Ag4SiCO6 (No. 6)
functional: GGA-PBEsol
calculated band gap: 0.0 eV

PdNb2S6 (No. 12), (010) plane strained biaxially by -1.2%
functional: r²SCAN
calculated band gap: 0.0 eV

Na2ZnSiTe4 (No. 82)
functional: r²SCAN
calculated band gap: 2.0 eV

Cr5Al2CN2 (No. 166), AFM stacking of FM (11-20) layers
functional: HSE
calculated band gap: 0.0 eV

RhCo2Cu2Al (Imm2)
functional: HSEsol
calculated band gap: 0.0 eV

kawazulite (Bi2Te2Se), +4.5% uniaxial strain parallel to [11-20]
functional: PBE0
calculated band gap: 0.9 eV
expt.: unstrained Bi2Te2Se (R-3m): band gap = 0.29 eV (maximum of Bi2Te3-Bi2Se3 solid solutions, near this composition)

GdSbSO2 (No. 8)
functional: HSE
calculated band gap: 2.4 eV

HfCuGe (No. 194)
functional: r2SCAN+rVV10
calculated band gap: 0.0 eV

Y2MnCuSi4 (No. 38)
functional: DFT-LDA
calculated band gap: 0.0 eV

dilithium cyanamide (No. 139)
functional: optB88-vdW
calculated band gap: 3.6 eV

Fe5PtPd3Ni (P4mm)
functional: r²SCAN
calculated band gap: 0.0 eV

AuZn5 (P21/m), -1.5% biaxial strain in the (010) plane
functional: GGA-PBEsol
calculated band gap: 0.0 eV

Pt3PbSb2 (No. 63)
functional: r²SCAN
calculated band gap: 0.0 eV

PbGe7 (No. 115)
functional: GGA-PBEsol
calculated band gap: 0.0 eV

ZnCoO2 (No. 47)
functional: EV93
calculated band gap: 0.0 eV

manganese monoselenide (No. 164), (0001) plane strained biaxially by -1%
functional: mTASK
calculated band gap: 2.9 eV
expt.: unstrained MnSe (NaCl type, Fm-3m): band gap = 2.5 eV

CdB2Te4 (I422)
functional: GGA-PBEsol
calculated band gap: 0.0 eV

PbAl2ZrO6 (No. 155)
functional: HSE
calculated band gap: 3.2 eV

C4H10N2O4 (No. 19), (001) plane strained biaxially by -1%
functional: optB88-vdW
calculated band gap: 4.8 eV
expt.: unstrained C4H10N2O4 (P212121): optical gap = 5.1 eV (single crystal, UV-vis absorbance and diffuse reflectance edge)

Ti3Nb3Au2 (No. 155)
functional: HSE
calculated band gap: 0.0 eV

bismuth diselenide (No. 12), -1.2% uniaxial strain parallel to [010]
functional: HSE06+D3
calculated band gap: 1.3 eV

HfRu4Ge3 (Pmmm)
functional: HSE
calculated band gap: 0.0 eV

Ir4AgCu (No. 38), +2.4% uniaxial strain parallel to [010]
functional: HISS+SOC
calculated band gap: 0.0 eV

CoSi4O10 (P4/ncc)
functional: rVV10+U+SOC
calculated band gap: 1.3 eV